DFT results

anti-CdI2-type silver oxide | GGA-PBEsol (remark: doubtful) | basal-plane ρ_e-ph at 300 K 35.82 μΩ cm
AlNbC₂ [P-6m2] | GGA-PBEsol (remark: doubtful) | basal-plane ρ_e-ph at 300 K 46.89 μΩ cm | phonon contribution to the c-axis resistivity at 300 K 59.34 μΩ cm | electron-phonon mass enhancement parameter λ 0.203 | 300 K electron mean free path 10.72 nm
Nb2C [P-3m1], at 3 GPa | r²SCAN | basal-plane ρ_e-ph at 300 K 23.66 μΩ cm | phonon contribution to the c-axis resistivity at 300 K 20.00 μΩ cm | electron-phonon mass enhancement parameter λ 0.202 | 300 K electron mean free path 13.22 nm [experiment: Nb2C (hcp, P63/mmc) at ambient pressure: resistivity 65 μΩ cm (298 K)]
LiMg [P4/mmm], superlattice period 1 + 1 | r²SCAN | basal-plane ρ_e-ph at 300 K 6.261 μΩ cm | phonon contribution to the c-axis resistivity at 300 K 6.216 μΩ cm | electron-phonon mass enhancement parameter λ 0.308 | 300 K electron mean free path 16.85 nm
9R Li [R-3m] | GGA-PBEsol | basal-plane ρ_e-ph at 300 K 10.44 μΩ cm | phonon contribution to the c-axis resistivity at 300 K 9.623 μΩ cm | electron-phonon mass enhancement parameter λ 0.378 | 300 K electron mean free path 10.25 nm [experiment: Li (Im-3m): resistivity 8.55 μΩ cm (DC); Li (phase not stated): electron–phonon coupling constant 0.45 (point-contact (transport-like) lambda, free-electron model, point-contact spectroscopy)]
tantalum (Ta) [Im-3m], under biaxial strain of +0.75% in the (001) plane | GGA-PBEsol | basal-plane ρ_e-ph at 300 K 12.98 μΩ cm | phonon contribution to the c-axis resistivity at 300 K 12.50 μΩ cm | electron-phonon mass enhancement parameter λ 0.953 | 300 K electron mean free path 3.621 nm [experiment: unstrained Ta (Im-3m): resistivity 12.4 μΩ cm (bulk), electron–phonon coupling constant 0.69 (tunnelling); unstrained Ta (bcc, Im-3m): resistivity 13 μΩ cm (bulk)]
copper (Cu), under biaxial strain of +2.25% in the (001) plane, other dimensions fixed | GGA-PBEsol | basal-plane ρ_e-ph at 300 K 1.907 μΩ cm | phonon contribution to the c-axis resistivity at 300 K 1.917 μΩ cm | electron-phonon mass enhancement parameter λ 0.132 | 300 K electron mean free path 36.24 nm [experiment: unstrained Cu (Fm-3m): resistivity 1.72 μΩ cm (bulk), resistivity 1.678 μΩ cm (polycrystal, 293 K, handbook value), electron–phonon coupling constant 0.13 (tunnelling)]
LuB2 [P6/mmm], on the lattice of MgB2 | GGA-PBEsol | basal-plane ρ_e-ph at 300 K 6.310 μΩ cm | phonon contribution to the c-axis resistivity at 300 K 7.962 μΩ cm | electron-phonon mass enhancement parameter λ 0.326 | 300 K electron mean free path 14.85 nm
NaCl-type lanthanum monotelluride, under biaxial strain of -1.5% in the (111) plane | r²SCAN | basal-plane ρ_e-ph at 300 K 27.89 μΩ cm | phonon contribution to the c-axis resistivity at 300 K 26.86 μΩ cm | electron-phonon mass enhancement parameter λ 0.438 | 300 K electron mean free path 5.383 nm [experiment: unstrained LaTe (NaCl type, Fm-3m): resistivity 50 μΩ cm]
PtCu [P-6m2], at the lattice parameters of AlCu | r²SCAN | basal-plane ρ_e-ph at 300 K 3.767 μΩ cm | phonon contribution to the c-axis resistivity at 300 K 10.12 μΩ cm | electron-phonon mass enhancement parameter λ 0.191 | 300 K electron mean free path 19.17 nm
CuAl2-type Ta₂Ni [I4/mcm], at the lattice parameters of Ta₂Si | GGA-PBEsol | basal-plane ρ_e-ph at 300 K 71.35 μΩ cm | phonon contribution to the c-axis resistivity at 300 K 55.08 μΩ cm | electron-phonon mass enhancement parameter λ 0.729 | 300 K electron mean free path 1.958 nm
MoPd₃ [I4/mmm], at the lattice parameters of NbPd₃ | GGA-PBEsol | basal-plane ρ_e-ph at 300 K 13.67 μΩ cm | phonon contribution to the c-axis resistivity at 300 K 43.81 μΩ cm | electron-phonon mass enhancement parameter λ 0.341 | 300 K electron mean free path 6.357 nm
B2 TiRu, under biaxial strain of +1% in the (001) plane, other dimensions fixed | GGA-PBEsol | basal-plane ρ_e-ph at 300 K 5.564 μΩ cm | phonon contribution to the c-axis resistivity at 300 K 5.522 μΩ cm | electron-phonon mass enhancement parameter λ 0.141 | 300 K electron mean free path 32.92 nm
kotulskite (PdTe) [P63/mmc] | GGA-PBEsol | basal-plane ρ_e-ph at 300 K 25.27 μΩ cm | phonon contribution to the c-axis resistivity at 300 K 16.86 μΩ cm | electron-phonon mass enhancement parameter λ 0.641 | 300 K electron mean free path 5.591 nm [experiment: resistivity 61.7 μΩ cm (NiAs-type hexagonal, single crystal, 300 K, four-probe resistivity), electron–phonon coupling constant 0.7 (polycrystal, by McMillan's formula, McMillan formula from Tc and a Debye temperature of 200 K)]
TaRe₂ [P-3m1] | r²SCAN | basal-plane ρ_e-ph at 300 K 13.70 μΩ cm | phonon contribution to the c-axis resistivity at 300 K 16.48 μΩ cm | electron-phonon mass enhancement parameter λ 0.815 | 300 K electron mean free path 4.716 nm
beta-lithium aluminide [Fd-3m], under uniaxial strain of +3% in the [111] direction | r²SCAN | basal-plane ρ_e-ph at 300 K 35.66 μΩ cm | phonon contribution to the c-axis resistivity at 300 K 27.54 μΩ cm | electron-phonon mass enhancement parameter λ 0.237 | 300 K electron mean free path 16.82 nm [experiment: unstrained LiAl (Fd-3m): resistivity 27 μΩ cm (295 K)]
hcp silver, 3 GPa | r²SCAN | basal-plane ρ_e-ph at 300 K 1.733 μΩ cm | phonon contribution to the c-axis resistivity at 300 K 1.750 μΩ cm | electron-phonon mass enhancement parameter λ 0.136 | 300 K electron mean free path 49.93 nm [experiment: Ag (Fm-3m) at ambient pressure: resistivity 1.587 μΩ cm (polycrystal, 293 K, handbook value), electron–phonon coupling constant 0.1 (point-contact (transport-like) lambda, free-electron model, point-contact spectroscopy); Ag (fcc, Fm-3m) at ambient pressure: resistivity 1.61 μΩ cm (298 K)]
L10 PdAg | GGA-PBEsol | basal-plane ρ_e-ph at 300 K 2.129 μΩ cm | phonon contribution to the c-axis resistivity at 300 K 2.135 μΩ cm | electron-phonon mass enhancement parameter λ 0.106 | 300 K electron mean free path 48.77 nm
hcp zinc, 20 GPa | GGA-PBEsol | basal-plane ρ_e-ph at 300 K 4.685 μΩ cm | phonon contribution to the c-axis resistivity at 300 K 3.718 μΩ cm | electron-phonon mass enhancement parameter λ 0.219 | 300 K electron mean free path 29.56 nm [experiment: Zn (P63/mmc): resistivity 5.39 μΩ cm (in the basal plane, at 273 K, on a single crystal); Zn (P63/mmc) at ambient pressure: resistivity 6 μΩ cm (along c, heading says room temperature, text says near 0 C), electron–phonon coupling constant 0.38 (by McMillan's formula, from Tc and Debye temperature, mu* = 0.1)]
TiTaNb2 [P4mm], on the lattice of TiTaW2 | GGA-PBEsol | basal-plane ρ_e-ph at 300 K 31.70 μΩ cm | phonon contribution to the c-axis resistivity at 300 K 41.06 μΩ cm | electron-phonon mass enhancement parameter λ 1.669 | 300 K electron mean free path 1.534 nm
PtAg [P4/mmm] | GGA-PBEsol | basal-plane ρ_e-ph at 300 K 5.840 μΩ cm | phonon contribution to the c-axis resistivity at 300 K 8.560 μΩ cm | electron-phonon mass enhancement parameter λ 0.295 | 300 K electron mean free path 16.58 nm
AlB2-type titanium diboride [P6/mmm] | GGA-PBEsol | basal-plane ρ_e-ph at 300 K 5.989 μΩ cm | phonon contribution to the c-axis resistivity at 300 K 7.553 μΩ cm | electron-phonon mass enhancement parameter λ 0.113 | 300 K electron mean free path 41.32 nm [experiment: resistivity 6.4 μΩ cm (single crystal, 298 K), resistivity 6.5 μΩ cm (single crystal, along c, 293 K)]
SrGa₄ [I4/mmm] | GGA-PBEsol | basal-plane ρ_e-ph at 300 K 14.32 μΩ cm | phonon contribution to the c-axis resistivity at 300 K 41.51 μΩ cm | electron-phonon mass enhancement parameter λ 0.330 | 300 K electron mean free path 12.43 nm
niccolite (nickel arsenide), under biaxial strain of +2% in the (0001) plane, other dimensions fixed | r²SCAN | basal-plane ρ_e-ph at 300 K 16.75 μΩ cm | phonon contribution to the c-axis resistivity at 300 K 18.14 μΩ cm | electron-phonon mass enhancement parameter λ 0.543 | 300 K electron mean free path 5.467 nm [experiment: unstrained NiAs (P63/mmc): resistivity 34 μΩ cm (powder, 300 K, four-lead)]
Pt₂Al₃ [P-3m1] | GGA-PBEsol | basal-plane ρ_e-ph at 300 K 5.267 μΩ cm | phonon contribution to the c-axis resistivity at 300 K 9.378 μΩ cm | electron-phonon mass enhancement parameter λ 0.168 | 300 K electron mean free path 29.46 nm
breithauptite (nickel antimonide) [P6₃/mmc] | GGA-PBEsol | basal-plane ρ_e-ph at 300 K 8.203 μΩ cm | phonon contribution to the c-axis resistivity at 300 K 10.54 μΩ cm | electron-phonon mass enhancement parameter λ 0.293 | 300 K electron mean free path 11.89 nm
NbSiC₂ [P3m1] | r²SCAN (remark: doubtful) | basal-plane ρ_e-ph at 300 K 155.2 μΩ cm | phonon contribution to the c-axis resistivity at 300 K 124.8 μΩ cm | electron-phonon mass enhancement parameter λ 2.225 | 300 K electron mean free path 0.982 nm
RuMo [R-3m] | GGA-PBEsol | basal-plane ρ_e-ph at 300 K 13.59 μΩ cm | phonon contribution to the c-axis resistivity at 300 K 19.55 μΩ cm | electron-phonon mass enhancement parameter λ 1.073 | 300 K electron mean free path 4.149 nm
AuAg₂Pd [P-6m2], at the lattice parameters of AuAg₂In | GGA-PBEsol | basal-plane ρ_e-ph at 300 K 5.505 μΩ cm | phonon contribution to the c-axis resistivity at 300 K 5.646 μΩ cm | electron-phonon mass enhancement parameter λ 0.212 | 300 K electron mean free path 20.49 nm
AlB2-type zirconium diboride | GGA-PBEsol | basal-plane ρ_e-ph at 300 K 4.494 μΩ cm | phonon contribution to the c-axis resistivity at 300 K 5.645 μΩ cm | electron-phonon mass enhancement parameter λ 0.115 | 300 K electron mean free path 50.83 nm [experiment: resistivity 9.2 μΩ cm (AlB2 type, 293 K), resistivity 10 μΩ cm (AlB2-type hexagonal, ceramic, 300 K, four-probe ac resistivity)]
rutile-type ruthenium dioxide | GGA-PBEsol | basal-plane ρ_e-ph at 300 K 39.18 μΩ cm | phonon contribution to the c-axis resistivity at 300 K 40.61 μΩ cm | electron-phonon mass enhancement parameter λ 0.930 | 300 K electron mean free path 4.365 nm [experiment: resistivity 35 μΩ cm (rutile, 300 K), resistivity 36 μΩ cm (along c, 295 K, AC four-probe)]
TiGeSb [P4/nmm] | GGA-PBEsol | basal-plane ρ_e-ph at 300 K 16.13 μΩ cm | phonon contribution to the c-axis resistivity at 300 K 60.62 μΩ cm | electron-phonon mass enhancement parameter λ 0.286 | 300 K electron mean free path 8.633 nm